Computed values

At the PBEsol, at 300 K with vibrations level, BaC6 [R-3m] shows an atomic volume at 300 K with phonon contributions (PBEsol) of 12.16 Å³ per atom.
According to r2SCAN, Ba₂HfSbO₆ [Cmmm] has a total magnetic moment per atom of 0.00 μ_B/atom.
At the r2SCAN level, ScBr₂O₄(ClO₂) [C2] shows a total magnetic moment per atom of 0.00 μ_B/atom.
At the a learned potential, quasi-harmonic to first order, on a structure that the potential relaxed and DFT didn't level, Re₃C [P6₃/mmc] shows an α_L (directional avg., 300 K, ML potential) of 5.6 ppm/K, an average coefficient of linear thermal expansion between 300 and 1000 K from a machine-learned interatomic potential of 6.1 ppm/K, a Grüneisen γ (300 K, ML potential) of 2.25, a thermal pressure coefficient αK_T at 300 K (MLIP) of 6.41 MPa/K, an axial thermal expansivity along a at T = 300 K using a machine-learned force field of 5.6 ppm/K and a b-axis CTE at 300 K (ML potential) of 5.6 ppm/K.
At the r2SCAN level, Ti₃SiC₂ [P6₃/mmc] shows a solar absorptance of a flat surface of 46 %, a plasmonic quality factor −ε_1/ε_2 at 800 nm of 0.00, a reflectance at 800 nm of 55 %, a luminous transmittance in daylight (10 nm film) of 22 % and a ΔR between polarizations at 800 nm of 8 points.
At the r2SCAN level, Ru₂MnGe [Fm3̄m] shows a formation energy of -0.35 eV per atom.
According to r2SCAN, ZrOS [P2₁3] has a static k value of 17.0.
According to HSE06, Rb5Hf2Cl13 [C2/m] has a calculated E_g of 4.43 eV.
At the TASK level, LiGaF₃ [P3̄1m] shows a calculated E_g of 7.05 eV.
According to r2SCAN, LiCl [P6₃/mmc] has an attenuation length at a wavelength of 30.4 nm from time-dependent DFT of 425.5 nm, an attenuation length at a wavelength of 58.4 nm from time-dependent DFT of 13.2 nm, a TD-DFT reflectivity R at λ = 30.4 nm of 0.19 %, a TD-DFT reflectivity R at λ = 58.4 nm of 6.7 % and an attenuation length at λ = 30.4 nm normalized to its value at λ = 58.4 nm of 32.2.
At the r2SCAN level, ZrGeH [Cmcm] shows a mass density of 6.76 g/cc, a cohesive energy per atom of 4.44 eV per atom and a DOS(E_F) of 0.393 per eV per atom.
At the r2SCAN level, NO₂Cl [P2₁] shows a principal component of the electric field gradient at the chlorine nucleus of 45.78 10²¹ V/m², an EFG asymmetry parameter η at Cl of 0.14, a ³⁵Cl nuclear quadrupole resonance frequency of 45.36 MHz and a magnitude of the quadrupole coupling constant (QCC) of ³⁵Cl of 90.44 MHz.
According to strained cells' levels (r2SCAN, without spin-orbit coupling), chrysoberyl (BeAl₂O₄) (temperature: 300, bands: hse06, carriers: holes, doping: 19) has a deformation potential constant for holes of 2.9 eV.
According to r2SCAN+rVV10, RbCl3 [Pnma] has a frequency of the softest optical mode at the Brillouin-zone center of 34 1/cm and a maximum phonon frequency ω_max at Γ (with NAC) of 367 1/cm.
At the r2SCAN+rVV10 level, Zr₂GeTe₂ [R3̄m] shows a mass density of 6.51 g/cc, an energy above the convex hull of competing phases of 24 meV/atom, a cohesive energy per atom of 5.19 eV per atom and a DOS(E_F) of 0.27 per eV per atom.
At the r2SCAN+rVV10 level, Li₂ZrO₃ [C2/m] shows a mean atomic volume of 10.2 Å³ per atom.
According to r2SCAN, with a core hole, LaNi₂ [I4₁/amd] (element: Ni) has a mean Ni 2p3/2 BE (with core hole) of 852.09 eV and a span of 2p3/2 XPS binding energies over all nickel sites of 0.00 eV.
At the r2SCAN level, Mg₂IrH₄ [Imm2] shows a formation energy of -0.33 eV per atom.
According to r2SCAN, from the Fermi surface, A15 Nb3Pt [Pm-3n] has an average plasma frequency of 2.67 eV.
At the r2SCAN with independent particles and HSE06's gap level, ilmenite CdTiO3 [R-3] shows an ε_∞ (IPA) of 4.74, a V-number of 25.2, a polarization-dependent absorption edge shift of 0.02 eV, a maximum theoretical power conversion efficiency (PCE) of a solar absorber layer 500 nm thick of 0.0 % and an α at λ = 589 nm of 0.00 per μm.
At the r2SCAN level, HfOF₂ [P4/mmm] shows an optical dielectric constant of 2.71, a frequency of the softest optical mode at the Brillouin-zone center of -68 1/cm and a maximum phonon frequency ω_max at Γ (with NAC) of 897 1/cm.
According to r2SCAN+rVV10, AgAlSe₂ [P4̄m2] has a calculated E_g of 1.31 eV. When AgAlSe2 (I-42d) is measured, the band gap is 2.55 eV.
According to r2SCAN, CaPd₃Ga₂ [P6/mmm] has a mean atomic volume of 17.8 Å³ per atom.
At the r2SCAN, from the optical spectrum level, LuSe2S [Cmcm] shows a ħω_p (Drude) of 7.42 eV.
According to r2SCAN+rVV10 with independent particles and HSE06's gap, at long wavelengths, K2Lu2HfO6 [C2/m] (gap: HSE06, wavelength: 589, thickness: 500) has an index of refraction n(λ → ∞) at the independent-particle level of 1.80 and a static birefringence Δn (IPA) of 0.098.
According to PBEsol, BaPt2 [Fd-3m] (wavelength: 633, thickness: 10) has a lowest plasma energy ħω_p over all polarisations of 3.73 eV, a principal plasma energy ratio ħω_p,mid/ħω_p,max of 1, a reflectance at 633 nm of 59 %, a plasmonic quality factor −ε_1/ε_2 at 633 nm of 0.00, a L* of 83 and an a* of -9.
At the LDA level, LiSrSb [P6̄m2] shows a formation energy of -0.93 eV per atom.
At the PBEsol level, K₄Au₆S₅ [P6̄2c] shows a total magnetic moment per atom of 0.00 μ_B/atom.
At the r2SCAN, for one domain at 0 K level, ferroelectric LiTaO3 [R3c] shows a magnitude of the longitudinal piezoelectric coefficient d_33 along c of 7.0 pC/N.
According to HSE06, of the electrons alone, at long wavelengths, Na₃LiTi₂O₆ [P1] has a linear birefringence of 0.222 and a refr. index of 1.724.
At the PBE level, ThIrAu [I4/mmm] shows a total magnetic moment per atom of 0.00 μ_B/atom.
According to r2SCAN+rVV10, CsAu3Cd4 [P4/mmm] has a signed spin polarisation of the current (majority +, minority −) of 0.0 %, an rms group velocity of electrons at the Fermi energy of 7.52 10⁵ m/s, a min. plasma freq. over all directions of 4.26 eV, a product of bulk resistivity and electron mean free path of 18.8 10⁻¹⁶ Ω m², a best-axis ρλ product of 17.1 10⁻¹⁶ Ω m² and a ρ_0λ along the worst transport axis of 23.4 10⁻¹⁶ Ω m².